DFT results

Compound; Space group; Case; Method; Remark; Result; lab value
B4NP2Sb; Pmm2; -; PET-MAD-S 1.6 (machine-learned potential); -; V/N 12 Å³/atom; -
ordered Ga0.5Al0.5As; Pmc21; -; r2SCAN; -; ΔE_f -0.5 eV per atom; -
Cs2RbIrO6; Fm-3m; -; PBEsol; -; V/N 19 Å³/atom; -
TiRuRhIn; F-43m; -; PBEsol; -; minimum optical phonon frequency ω_min at the Γ point (imaginary modes negative) 204.2 cm-1; -
ordered Ga0.25Al0.75P0.75As0.25; R3m; on the lattice of GaAl3P3Sb; r2SCAN; doubtful; electron band mass 0.35 m_e; -
orthorhombic BaTiO3; -; +3.6% shear strain between [001] and [010]; PBEsol; -; electron band mass 0.60 m_e; unstrained BaTiO3 (P4mm): electron mass 6.5 m_e
rock-salt YN; Fm-3m; -0.75% uniaxial strain along [001]; MS2; -; V/N 14 Å³/atom; unstrained YN (Fm-3m): volume 14.65 Å³/atom (diffraction)
Fr2NiH4; I4/mmm; at 4.5 GPa; r2SCAN+rVV10; -; calculated lowest direct bandgap 1.569 eV; -
hcp Ru; P63/mmc; +1.6% biaxial strain in the (0001) plane, other dimensions held; HSE06; -; calculated band gap 0.0 eV; unstrained Ru (P63/mmc): band gap 0 eV (a metal, no gap)
ordered Mg0.25Zn0.75Se0.5Te0.5; Cmm2; -; PET-MAD-S 1.6 (machine-learned potential); -; "polycrystalline shear modulus in the Voigt-Reuss-Hill approximation 23.19 GPa; aggregate Young's modulus Y (VRH) 60.07 GPa; ν_H 0.295; polycrystalline longitudinal sound velocity 4.014 km s⁻¹; transverse elastic wave velocity in the polycrystal 2.164 km s⁻¹; Debye temperature from elastic constants 241.1 K"; -
CuGaSnSe4; I-4; -; HSE06; -; electron band mass 0.17 m_e; -
Pt2Co3Rh; Pmm2; -; MACE-MPA-0 (machine-learned potential); -; bulk modulus B_0 234 GPa; -
V3Al; Cmcm; -; HISS+SOC; -; V/N 13 Å³/atom; -
K2AgAuTe2; P-6m2; -; HSE06; -; V/N 32 Å³/atom; -
NaAgBaFeV2O8; P3m1; +1% biaxial strain in the (0001) plane; vdW-DF-cx; doubtful: a missing or small moment may come from starting with too little spin, or none; calculated band gap 0.7 eV; -
Ta3WSi2C6; P3m1; -; r2SCAN; -; "mass density 9.318 g/cc; mean nearest-neighbour distance 1.988 Å; cell length a 3.239 Å; c-axis length 16.77 Å; ⟨d⟩ from the Ta site to its 4 NNs 2.066 Å"; -